DFT-PBEsol run on Ti2Mn3Ga (space group P63/mmc, #194) finished: B0 = 207 GPa
r²SCAN+rVV10 run on Ge5Se4S (space group C2/m, #12) finished: E_f = -0.25 eV per atom
DFT-r2SCAN run on BaCoO2(310) surface (space group C2, #5) (remark: may be polar) finished: specific surface energy = 0.73 J m-2
DFT-r2SCAN run on Co6Si2B(10-10) surface (space group P-62m, #189) finished: electron work function = 4.78 eV
r²SCAN+rVV10 run on Mn5AgAs2 (space group I4/mmm, #139) finished: density = 7.13 g/cc, energy relative to competing phases = 162 meV/atom, E_coh = 3.45 eV per atom, total DOS at the Fermi energy = 0.49 per eV per atom
DFT-r2SCAN run on Mg3BeFe8O16 (space group P63mc) finished: net magnetization = 0.71 Bohr magnetons per atom
DFT-r2SCAN run on BaSrBr4 (space group P21/m) finished: shear modulus G = 10 GPa, elastic modulus = 27 GPa
r²SCAN+U+rVV10 run on SnMo2O6 (space group P42/mnm) finished: V/N = 11.7 Å^3/atom
DFT-r2SCAN run on MoCrB2 (space group I41md, #109) finished: net magnetization = 0.00 Bohr magnetons per atom
DFT-r2SCAN run on Fe3CoBe16Si4 (space group P-43m, #215) finished: net magnetization = 0.04 Bohr magnetons per atom
DFT-r2SCAN run on Cu2IrO5 (space group P-3m1, #164) finished: net magnetization = 0.00 Bohr magnetons per atom
DFT-HSE06 run on rubidium borohydride (space group P42/nmc, #137) finished: calculated band gap = 7.27 eV
r²SCAN+U run on NiIn2GeO6 (space group P-3c1, #165) finished: E_f = -1.57 eV per atom
DFT-r2SCAN run on ZnHfN (space group I4/mmm, #139) finished: net magnetization = 0.00 Bohr magnetons per atom
DFT-HSE06 run on ZnCo4S5 (space group I-4m2, #119) finished: calculated band gap = 2.57 eV
DFT-HSE06 run on ZnBe5N4 (space group Pmmn, #59) finished: calculated band gap = 2.97 eV
DFT-HSE06 run on Ba2Ge (space group Fm-3m) finished: calculated lowest direct bandgap = 0.35 eV
r²SCAN+rVV10 run on HgReCl6 (space group C2, #5) finished: density = 4.78 g/cc, energy relative to competing phases = -16 meV/atom, E_coh = 2.97 eV per atom
DFT-r2SCAN run on Y2NiAs2 (space group P63/mmc), (10-14) surface, no spin finished: specific surface energy = 1.19 J m-2
DFT-r2SCAN run on CaMg15Si8 (space group F-43m, #216) finished: density = 2.00 g/cc, E_coh = 2.92 eV per atom
DFT-r2SCAN run on Co7Al (space group Im-3m) finished: site magnetic moment (max.) = 2.11 μB, magnetisation μ0M = 1.68 T, modulus of the electron spin polarization P(EF) = 64 %, FM stabilisation energy against the most favourable competing order = 145 meV per magnetic atom
r²SCAN+U run on CoPtGa2O6 (space group I41/acd, #142) (remark: the magnetic order is undecided) finished: site magnetic moment (max.) = 2.67 μB, magnetisation μ0M = 0.16 T, FM stabilisation energy against the most favourable competing order = -2 meV per magnetic atom
DFT-r2SCAN run on SrPtAs (space group P63/mmc) finished: B0 = 81 GPa
r²SCANh run on CsCl-type CsAu (space group Pm-3m) finished: V/N = 39.5 Å^3/atom [experiment: volume = 38.60 Å³/atom (293 K, diffraction)]
DFT-r2SCAN run on Mn4Rh3Pt(001) surface (space group P4/mmm, #123) finished: specific surface energy = 2.11 J m-2
r²SCAN+rVV10 run on Mo(NH3)4O(OH)·2H2O (space group Cm, #8) finished: net magnetization = 0.00 Bohr magnetons per atom
r²SCAN+rVV10 run on vanadium(III) oxybromide (space group Pmmn, #59) finished: B0 = 44 GPa
r²SCAN+rVV10 run on Y3BiO6 (space group R-3, #148) finished: calculated lowest direct bandgap = 2.54 eV
DFT-r2SCAN run on Ni12Ga7GeAs4 (space group P-6m2, #187) finished: V/N = 13.9 Å^3/atom
r²SCAN+U run on SrMnSiO5 (space group Pnma, #62) (remark: the magnetic order is undecided) finished: site magnetic moment (max.) = 2.59 μB, magnetisation μ0M = 0.40 T, FM stabilisation energy against the most favourable competing order = -0.1 meV per magnetic atom
r²SCAN+rVV10 run on Ta2S5 (space group P21/m, #11) finished: V/N = 20.0 Å^3/atom
DFT-r2SCAN run on MgCo2Ge2 (space group I4/mmm) finished: B0 = 127 GPa